Calculated properties

[derived from HSE06, and from the study of self-trapping (r²SCAN+rVV10, with the carrier's self-interaction removed), with any spin-orbit correction] NaAgAl₂O₄ [Pc]: calculated conduction band minimum relative to the small hole polaron level, with any spin-orbit correction to E_g = 1.55 eV
[r²SCAN] Cu₂SiO₃ [Cmc2₁]: B_0 = 39 GPa
[r²SCAN] Fe2P [P-62m]: shear modulus of elasticity = 117 GPa, E-modulus = 300 GPa
[HSE] Ag7AuSi2O8 [P1]: calculated band gap = 1.93 eV
[DD-r²SCANH with spin-orbit coupling] Al₆AsP₅ [P31m]: DD-r2SCANH minimum direct gap minus fundamental gap = 0.24 eV
[r²SCAN] beta-Al₂TiO₅ [Cmcm]: electronic part of the relative permittivity at the r²SCAN level = 3.83
[r²SCAN+rVV10] CsAsS₃ [Immm]: net magnetization = 0.00 Bohr magnetons per atom
[r²SCAN] Zr₁₂PdC₈Sb₈ (0001) surface [R3̄m]: surface energy σ = 0.31 J/m2
[r²SCAN] Y₂ScIrO₆ [P2₁/c]: mass per unit volume = 7.14 g/cm3, E_hull (compound itself excluded from the hull) = 64 meV per atom, cohesive energy E_c = 6.71 eV/atom
[r²SCAN+rVV10] ordered NbSe₀.₂₅S₁.₇₅ [P3̄m1]: calculated band gap = 0.00 eV
[r²SCAN] Sr₄Zn₂O (001) surface [P4/nmm]: r2SCAN-calculated energy of nondissociative adsorption of NH₃ = -0.62 eV
[HSE] PbHfO3 [R3c]: calculated band gap = 4.07 eV; vs measured: PbHfO3 (perovskite, Pbam): band gap = 3.4 eV (optical measurement)
[r²SCAN] Hf3B4Bi [P-6m2]: formation enthalpy = -0.74 eV/atom
[r²SCAN+rVV10] perovskite KMgF₃ (100) surface: surface energy σ = 0.71 J/m2
[r²SCAN] Cu₆RhO₈ [P1̄]: mean atomic volume = 10.6 Å³/atom
[HSEsol] Pm₃₁YbN₃₁S [P1̄]: mass per unit volume = 8.19 g/cm3, E_hull (compound itself excluded from the hull) = 10 meV per atom
[r²SCAN] Ag₂Ge₂O₇ [C2/c]: mean atomic volume = 14.1 Å³/atom
[RPBE] Hf₄In₂C₃ (0001) surface [P3̄m1] (remark: on (0001), next to In): DFT-RPBE H₂ dissociation barrier starting from the gas-phase molecule = 1.33 eV, H₂ dissociation TS energy (RPBE) = 1.33 eV, RPBE energy of H₂ fragments coadsorbed on neighboring sites = 0.60 eV
[r²SCAN] BeAl2O4 [Imma]: formation enthalpy = -3.15 eV/atom; vs measured: BeAl2O4 (chrysoberyl, Pnma): formation enthalpy = -2298.5 kJ/mol (298 K)
[r²SCANh] Zn₁₅SnS₁₆ [P3m1]: formation enthalpy = -0.93 eV/atom
[r²SCAN+rVV10] CsRbAg [R3m]: mass per unit volume = 2.77 g/cm3, E_hull (compound itself excluded from the hull) = 168 meV per atom, cohesive energy E_c = 1.43 eV/atom, DOS(E_F) = 0.67 per eV per atom
[HSE] ZnInGaP₄H₄ [I4̄]: mean atomic volume = 17.8 Å³/atom
[r²SCAN] ScZr₂₉In₅CBi₁₈ [P312]: formation enthalpy = -0.48 eV/atom
[r²SCAN] CaYNi₄Si₄ [P4/mmm]: B_0 = 129 GPa
[r²SCAN, without spin-orbit coupling, over all directions] CsKAgNbS₄ [C2/c]: electron effective mass m* = 3.79 m_0
[r²SCAN] Tc2CoRu [Cmcm], neutral Co vacancy, Co-rich: energy of formation = 2.32 eV
[r²SCAN] MgPt₃ [R3̄m]: mass per unit volume = 14.62 g/cm3, E_hull (compound itself excluded from the hull) = 194 meV per atom, cohesive energy E_c = 5.12 eV/atom, DOS(E_F) = 0.54 per eV per atom
[r²SCAN] Ti₄Al₂ON (101̄1) surface [P3̄m1]: surface energy σ = 1.78 J/m2
[r²SCAN] Ca₃SbO [Pm3̄m]: mass per unit volume = 3.92 g/cm3, E_hull (compound itself excluded from the hull) = 145 meV per atom, cohesive energy E_c = 4.13 eV/atom, DOS(E_F) = 0.51 per eV per atom
[r²SCAN] Cu₉Nb₈O₂₄ (110) surface [C2/m]: surface energy σ = 0.62 J/m2
[r²SCAN] Cu₃Al₁₀Se₁₇ [C2]: mean atomic volume = 23.6 Å³/atom
[r²SCAN] BiHf17Sn6O48 [P2]: mass per unit volume = 8.88 g/cm3, E_hull (compound itself excluded from the hull) = 43 meV per atom, cohesive energy E_c = 6.86 eV/atom